First-principles data

In the lab, unstrained CoF2 (P42/mnm) shows a = 4.695, c = 3.18 Å (diffraction). In the lab, unstrained CoF2 (tetragonal, P42/mnm) shows a density of 4.46 g/cm³.
Q: What does r2SCAN meta-GGA give for CoF2 [P42/mnm, No. 136] (-2.4% (001) biaxial strain)?
A: The a is 4.546 angstrom, the lattice constant c is 3.257 angstrom, the ρ_calc is 4.781 g/cm³, the average nearest-neighbour interatomic distance is 1.964 angstrom, the minimum first-shell coordination distance d_min of Co is 1.964 angstrom and the longest Co–neighbour distance in the first coordination sphere is 2.053 angstrom.

Task: estimate the r2SCAN+rVV10 result for a free-standing 2D crystal of PbSnSe3 (uniaxial strain of -1.2% in the sheet plane, transverse to the shortest primitive vector).
Answer: density of states within about 0.2 eV of the Fermi energy 0.331 states/eV per atom

As measured, HgTe (zinc blende, F-43m) has a highest zone-centre phonon of 116 cm⁻¹ (film, 1.5 K, resonant Raman scattering).
Task: estimate the DFT (PBEsol) result for cubic HgTe [F-43m, No. 216] (+2.4% uniaxial strain parallel to [001]) (remark: without LO-TO splitting).
Answer: ω_max(Γ) 110 cm-1

Q: What does DFT (PBE) give for HfSO5 [Pnma, No. 62]?
A: The mean atomic volume is 16.3 Å3/atom.

Q: What does DFT (PBEsol) give for Rb2BaMgP2O8 [P-3m1, No. 164]?
A: The calculated bandgap is 5.21 eV.

Q: What does PET-OMAD-S (machine-learned potential) give for Ag3Zn [Pm-3m, No. 221] (remark: without LO-TO splitting)?
A: The ω_max(Γ) is 181 cm-1.

Task: estimate the DFT (PBE) result for MgZn5O6 [P-4m2, No. 115] (-0.75% uniaxial strain parallel to [100]).
Answer: mean atomic volume 12.3 Å3/atom

Q: What does r2SCAN meta-GGA give for orthorhombic perovskite LaYO3 (initial structure: Pnma)?
A: The formation energy per atom is -3.83 eV per atom.

Task: estimate the r2SCAN meta-GGA result for hexagonal LaH3O3.
Answer: direction-averaged hole mass mh (harmonic mean) 1.106 m0

Task: estimate the PET-OMat-S+D3(BJ) (machine-learned potential) result for ordered TlGaS0.5Se1.5 [P3m1, No. 156].
Answer: lowest optical phonon frequency at Γ (imaginary shown as negative) 16.81 cm-1

Task: estimate the WC result for Nb3Zr2N5 [R-3m] (remark: doubtful: it includes the strain energy of another functional's geometry).
Answer: formation energy per atom -1.69 eV per atom

As measured, SrCoO3 (Pm-3m) has a net moment of 0.5 μB/atom (on a bulk sample).
Q: What does DFT (PBEsol) give for cubic perovskite SrCoO3 [Pm-3m] (-1% biaxial strain in the (001) plane)?
A: The magnetization M is 0.48 μ_B/atom.

Task: estimate the PET-OMAD-S (machine-learned potential) result for TlSbPBr [R3m, No. 160] (-0.8% (0001) biaxial strain).
Answer: strain-induced change in total energy 0.430 meV atom⁻¹ and average in-plane stress (tensile positive) -0.315 GPa

Task: estimate the r2SCAN meta-GGA result for Co3Au [Pm-3m] (+4.5% uniaxial strain along [111]).
Answer: magnetization M 1.42 μ_B/atom

Experimentally, YTaO4 (M' monoclinic, P2/c) has a density of 7.55 g/cm³ (lightly doped phosphor). Experimentally, YTaO4 (P2/c) has a = 5.11, c = 5.292 Å (XRD, on the paper's own axes).
Q: What does DFT (PBEsol) give for M'-YTaO4 [P2/c] (+3% biaxial strain in the (100) plane)?
A: The a is 5.003 angstrom, the length of lattice vector b is 5.585 angstrom, the lattice constant c is 5.445 angstrom, the ρ_calc is 7.340 g/cm³, the average nearest-neighbour interatomic distance is 1.987 angstrom and the minimum first-shell coordination distance d_min of O is 1.879 angstrom.

Task: estimate the WC result for Ga [Cmce].
Answer: density of states within about 0.2 eV of the Fermi energy 0.214 states/eV per atom